{"compound": "niobium diselenide", "system": "two-dimensional crystal, on the lattice of NbS2", "method": "DFT (PBEsol)", "WF [eV]": 5.4}
{"compound": "Al1 Cu1 La2", "space_group": "P4/mmm, No. 123", "system": "-1.5% uniaxial strain along [001]", "method": "DFT (PBE)", "computed band gap [eV]": 0.0}
{"compound": "K1 O4 Sc1 Si1", "space_group": "P6₃, No. 173", "system": "on the lattice of KAlSiO4", "method": "WC", "hole effective mass mh* harmonically averaged over directions [m0]": 2.788}
{"compound": "Ga2 In2 N1 Sb3", "space_group": "R3m, No. 160", "method": "DFT (PBE)", "volume [A^3/atom]": 29}
{"compound": "As2 Cd2 Sr1", "space_group": "P3̄m1, No. 164", "system": "+3% uniaxial strain along [1-100]", "method": "PET-MAD-S 1.6 (machine-learned potential)", "volume [A^3/atom]": 26}
{"compound": "cubic lead hafnate", "expt.": "PbHfO3 (perovskite, Pbam): band gap 3.4 eV (optical measurement)", "method": "DFT (PBE)", "computed Eg^dir [eV]": 2.477}
{"compound": "ZrTe2", "space_group": "P-3m1", "system": "+2% biaxial strain in the (0001) plane", "method": "LDA+SOC", "electronic DOS in a window of about ±0.2 eV centered on the Fermi energy [states/eV per atom]": 0.334, "average Fermi velocity [10⁵ m/s]": 4.710}
{"compound": "F2 N1 Na4 P1", "space_group": "P3m1, No. 156", "method": "DFT (PBE)", "formation energy [eV atom⁻¹]": -1.3}
{"compound": "Mn1 Sn3 Ti5", "space_group": "P6₃/mcm, No. 193", "method": "DFT (PBE)", "max. atomic spin moment ms [Bohr magnetons]": 0.030}
{"compound": "chromium diantimonide", "space_group": "Pnn2, No. 34", "system": "-3.6% uniaxial strain along [010], other dimensions held", "method": "CHGNet 0.3.0 (machine-learned potential)", "E(ε) − E(0) [meV atom⁻¹]": 7.068, "uniaxial stress (+ tensile, − compressive) [GPa]": -2.589}
{"compound": "rock-salt indium phosphide", "method": "RPBE", "electronic DOS in a window of about ±0.2 eV centered on the Fermi energy [states/eV per atom]": 0.563, "average Fermi velocity [10⁵ m/s]": 6.917}
{"compound": "zirconium disulfide", "system": "two-dimensional crystal, -2% biaxial strain in its plane", "method": "HSE06@PBE", "computed Eg^dir [eV]": 2.848}
{"compound": "Ge1 Hg1 Te2", "system": "two-dimensional crystal, +2.4% biaxial strain in its plane", "method": "DFT (PBEsol)", "remark": "doubtful", "VBM depth below vacuum [eV]": 5.1}
{"compound": "S2 Se2 Sn1 Ti1", "space_group": "P2/m, No. 10", "system": "-3% biaxial strain in the (100) plane", "method": "PBE+D3(BJ)", "lattice parameter a [Å]": 5.992, "cell length b [Å]": 3.451, "unit-cell parameter c [Å]": 6.204, "volumetric mass density [g/cm³]": 5.031, "mean nearest-neighbour distance [Å]": 2.491, "smallest first-neighbour distance of tin [Å]": 2.543}
{"compound": "Cd1 Na1 O2", "space_group": "P4/mmm, No. 123", "method": "DFT (PBEsol)", "frequency of the lowest Γ-point optical mode (negative values denote imaginary frequencies) [1/cm]": 140.1}
{"compound": "Al2 Cu1 Li1", "space_group": "Fm3̄m, No. 225", "method": "WC", "frequency of the lowest Γ-point optical mode (negative values denote imaginary frequencies) [1/cm]": 181.8}